DFT results

Formula	Space group	Case	Method	Remark	Result	experimental value
HgZn₂AsI₃	Pm	-	PET-OMAD-S (machine-learned potential)	-	formation energy -0.43 eV per atom	-
MoSnS₃Te	P3m1	-	rVV10	without LO-TO splitting	highest zone-center phonon frequency 353 cm⁻¹	-
ordered Si₀.₅Ge₀.₅	R3	at 7.5 GPa	DFT (PBEsol)	-	theoretical band gap 0.00 eV	Si0.5Ge0.5 (alloy, amorphous): optical gap 1.45 eV (film, hydrogenated a-Si,Ge:H, about 50 at.% Ge, glow discharge, Tauc plot)
Pd₂P	Fm3̄m	-	DFT (PBEsol)	-	volume 15.0 Å³ per atom	-
K₂CsI₃	P3̄m1	-	DFT (r2SCAN)	-	hole mass (harmonic mean over directions) 1.350 m_e	-
In₂Ti₆CN	Fm3̄m	-	N12	-	volume 14.5 Å³ per atom	-
MoSi2-type AlAu₂	-	-0.5% biaxial strain in the (001) plane	EAM (force field)	-	volume 17.4 Å³ per atom	-
HfNb2TaC4	Pmmm	-	DFT (r2SCAN)	-	volume 11.5 Å³ per atom	-
GaInLi₂Te₄	I4̄	-	DFT (PBEsol)	-	mean electron effective mass 0.21 electron masses	-
ordered AlP₀.₅Sb₀.₅	P4̄m2	-1% biaxial strain in the (110) plane	hybrid DFT (HSE06)	-	theoretical smallest direct gap 1.183 eV	-
NbFeO₄	Pnc2	-	TPSS	not the ground state	theoretical band gap 0.45 eV	NbFeO4 (alloy, Pbcn): band gap 2.08 eV (photoelectrochemical spectral response)
Ge₅C₃	I4̄2m	-	DFT (r2SCAN)	-	density 5.808 g/cm³; mean distance to the nearest neighbour 2.056 Å; lattice constant a 4.867 Å; lattice constant c 9.639 Å; mean distance from the Ge site to its first shell of neighbours 2.108 Å	-